Calculated properties

Y4AgHg3 [I4/mmm]
functional: DFT (PBEsol)
V/N: 24.2 Å³ per atom

Be₂CuGaSe₄ [I4̄]
functional: r²SCAN+rVV10
V/N: 19.1 Å³ per atom

B₆LiNb₂ [P6/mmm]
functional: r²SCAN+rVV10
V/N: 8.9 Å³ per atom

ZrNb2C3 [Immm]
functional: r2SCAN meta-GGA
V/N: 11.8 Å³ per atom

HfGeTe4 [Cmc21]
functional: HSE06+D3
V/N: 27.2 Å³ per atom
experiment: volume = 29.03 Å³/atom (290 K, diffraction)

CaNb₂Tc₃ [P4/mmm]
functional: r2SCAN meta-GGA
V/N: 17.6 Å³ per atom

KS₂Sm [R3̄m]
functional: r²SCAN+rVV10
V/N: 26.6 Å³ per atom
experiment: volume = 26.78 Å³/atom (293 K, diffraction)

B₄DyIr₆ [P6/mmm]
functional: r2SCAN meta-GGA
V/N: 14.0 Å³ per atom

KMnNaO₂ [C2/c]
functional: r²SCAN+U
V/N: 17.7 Å³ per atom

Hf2Zr3Ge2Sb2 [Cmcm]
functional: r²SCAN+rVV10
V/N: 20.0 Å³ per atom

NZnZr₃ [Cmcm]
functional: r2SCAN meta-GGA
V/N: 17.1 Å³ per atom

Nb3Te4 [P63/m]
functional: r2SCAN meta-GGA
V/N: 26.5 Å³ per atom
experiment: volume = 25.69 Å³/atom (diffraction)